Calculated properties

1. PbCdSn2Te4 (P2/m), uniaxial strain ε = -2.4% along [001]: HSE06 hybrid DFT calculated E_gap 0.0 eV
2. Mg2Cd3S5 (R3m), +1.5% (0001) biaxial strain: MN15 calculated E_gap 4.0 eV
3. CsAcSe2 (P63/mmc), +1.6% biaxial strain in the (11-20) plane: optB86b-vdW calculated E_gap 2.3 eV
4. In3GaP4 (Pmm2): HSE06 hybrid DFT calculated E_gap 1.5 eV; vs measured: In0.75Ga0.25P (P63mc): band gap = 1.6 eV (nanostructure, 10 K, photoluminescence assigned to band-to-band emission)
5. Ru3ZnSi2 (P4/mmm): HSE06 hybrid DFT calculated E_gap 0.0 eV
6. 27R-silicon carbide (R3m): DFT-LDA calculated E_gap 2.0 eV; vs measured: SiC (6H, P63mc): band gap = 2.9 eV (298 K)
7. POFCl2 (P21/c), at 6 GPa: evGW0@PBEsol calculated E_gap 8.9 eV
8. FeSi-type ruthenium monosilicide, (001) in-plane biaxial strain of +2.25%, no out-of-plane cell relaxation: TPSS calculated E_gap 0.2 eV; vs measured: unstrained RuSi (P213): band gap = 0.26 eV (electrical transport)
9. tin diiodide (P3m1), +1.12% shear, axes [0001] and [1-100]: rVV10 calculated E_gap 1.6 eV; vs measured: unstrained SnI2 (C2/m): band gap = 2.4 eV
10. WRu2Zn (Fm-3m), at 7.5 GPa: PBEsol+DMFT calculated E_gap 0.0 eV
11. BaYAg4 (C2/m): HSE06 hybrid DFT calculated E_gap 0.0 eV
12. Sn2Pb3Se2Te3 (R3m), -1.6% uniaxial strain along [1-100]: DFT-LDA calculated E_gap 0.0 eV
13. Al2BPAs2 (P3m1), (0001) in-plane biaxial strain of +1%, no out-of-plane cell relaxation: HSE12s calculated E_gap 1.0 eV
14. Hf3NbN4 (I4/mmm): r2SCAN+SOC calculated E_gap 0.0 eV
15. NaHgSbTe4 (I-4): GW (G0W0 from HSE06) calculated E_gap 1.9 eV
16. orthorhombic cadmium diphosphide, (001) in-plane biaxial strain of +2.4%, no out-of-plane cell relaxation: M05-2X calculated E_gap 3.9 eV; vs measured: unstrained CdP2 (phase not stated): band gap = 1.93 eV (approximate)
17. SrMgPt2Al (I-4m2): HSE06 hybrid DFT calculated E_gap 0.0 eV
18. La3CdAl3Ge2 (P-62m): r2SCAN meta-GGA calculated E_gap 0.0 eV
19. HfCo2Cu (P4/mmm), using the HfRh2Cu cell parameters: HSE06 hybrid DFT calculated E_gap 0.0 eV
20. fluorite-type nickel disilicide, uniaxial strain ε = +3% along [110]: DFT (PBEsol) calculated E_gap 0.0 eV
21. CoInSi (P21/m), +3% biaxial strain in the (010) plane: HSE06 hybrid DFT calculated E_gap 0.0 eV
22. MgScZr2N (P4/mmm): DFT (PBEsol) calculated E_gap 0.0 eV
23. K2HgSnSe4 (I-42m), (001) in-plane biaxial strain of +3%, no out-of-plane cell relaxation: r2SCANh calculated E_gap 2.5 eV; vs measured: unstrained K2HgSnSe4 (tetragonal): band gap = 2.01 eV
24. Nb4Rh4Bi3Sb (P-43m): SOGGA calculated E_gap 0.0 eV
25. Mg2YAg (F-43m): MS0 calculated E_gap 0.0 eV
26. LaSeO (I4/mmm): HSE06 hybrid DFT calculated E_gap 2.2 eV
27. BeCdZn2Se4 (R3m): HSE06 hybrid DFT calculated E_gap 2.1 eV
28. kesterite CZGS (I-4), (110) in-plane biaxial strain of +3%, no out-of-plane cell relaxation: DFT-LDA calculated E_gap 0.4 eV; vs measured: unstrained Cu2ZnGeS4 (I-4): band gap = 2.11 eV (10 K, optical transmission)
29. Be3HgS2Se2 (Fmm2): r2SCAN meta-GGA calculated E_gap 2.3 eV
30. Cu2ZnI4 (I-42m), +2% [100] uniaxial strain, lateral dimensions fixed: GW (G0W0 from r2SCAN) calculated E_gap 2.8 eV; vs measured: Cu2ZnI4 (I-42m): band gap = 3.1 eV (film, optical absorption)
31. BaFeSeO6 (P312): r2SCAN meta-GGA (remark: doubtful) calculated E_gap 1.0 eV
32. CrRh (P4/mmm): HSE06 hybrid DFT calculated E_gap 0.0 eV